DFT results

Crystal	Symmetry	System	Method	Result	expt.
LaHCl2	P6_3/mmc, #194	-	DFT (LDA)	theoretical min. direct gap 4.207 eV	-
hexagonal LiIO3	-	under biaxial strain of -0.8% in the (0001) plane	r2SCAN+SOC	theoretical min. direct gap 4.164 eV	-
KZrAsO5	C2/c	-	DFT-HSE06	theoretical min. direct gap 4.968 eV	-
alpha-GeTe	-	external pressure of 1.5 GPa	DFT-HSE06	theoretical min. direct gap 0.883 eV	-
TiSiC2	R3m, #160	under biaxial strain of +2% in the (0001) plane	DFT-PBEsol	theoretical min. direct gap 1.079 eV	-
LiVS3	Cm	-	r2SCANh	theoretical min. direct gap 1.963 eV	-
SnI2	P3m1, #156	-	GW (G0W0@PBEsol)	theoretical min. direct gap 2.549 eV	SnI2 (layered 2H-PbI2 type (1T) monolayer, P-3m1): band gap 2.94 eV (monolayer, film, scanning tunnelling spectroscopy)
YScAlN3	P3m1, #156	-1.6% axial strain in the [1-100] direction	DFT (LDA)	theoretical min. direct gap 1.382 eV	-
InGaAl2N4	I-4, #82	under biaxial strain of +3% in the (001) plane	DD-r2SCANH	theoretical min. direct gap 3.496 eV	-
AuScTe2	I-42d, #122	-	HSEsol	theoretical min. direct gap 2.001 eV	-
BaCaAu2P2	P-3m1, #164	in the BaCaAg2P2 lattice	M05	theoretical min. direct gap 1.006 eV	-
Al3GaS4Se2	Cm, #8	in the Al3InS4Se2 lattice	LAK	theoretical min. direct gap 2.938 eV	-
KTlI2	R3m, #160	+3% axial strain in the [11-20] direction	DFT-HSE06	theoretical min. direct gap 3.601 eV; energy difference ΔE with respect to the unstrained lattice 1.308 meV per atom; uniaxial tensile stress (negative in compression) 0.304 GPa	-
NSe	C2/c	at 1 GPa	HSE12s	theoretical min. direct gap 2.652 eV	-
CaTiN2	R-3m, #166	in the CaHfN2 lattice	DFT-HSE06	theoretical min. direct gap 2.082 eV	-
B3N2P	I-4m2	at 5 GPa	DD-RSH-CAM	theoretical min. direct gap 2.715 eV	-
Ga2Se2S	Cm, #8	-	evGW0@r2SCAN	theoretical min. direct gap 2.201 eV	-
Rb2HfBr4I2	C2/m, #12	+2.4% [010] uniaxial strain, lateral dimensions fixed	DFT-HSE06	theoretical min. direct gap 3.848 eV	-
alpha-quartz GeO2	P3121	-	DFT-HSE06	theoretical min. direct gap 5.574 eV	band gap 6.6 eV (hexagonal, quartz type)
vacancy-ordered double perovskite Cs2TeBr6	-	-	RS-DDH	theoretical min. direct gap 3.582 eV	-
ordered Sc0.5Al0.5N	C2/m, #12	-	B3PW91	theoretical min. direct gap 3.216 eV	-
Sc3In2AlN6	P2/m, #10	-	DD-PBE0	theoretical min. direct gap 1.651 eV	-
Cs2N3I	P4/mbm, #127	in the Rb2N3I lattice	DFT-HSE06	theoretical min. direct gap 5.260 eV	-
Pb3Mg2S3Se2	R3m, #160	-	DFT-HSE06	theoretical min. direct gap 1.376 eV	-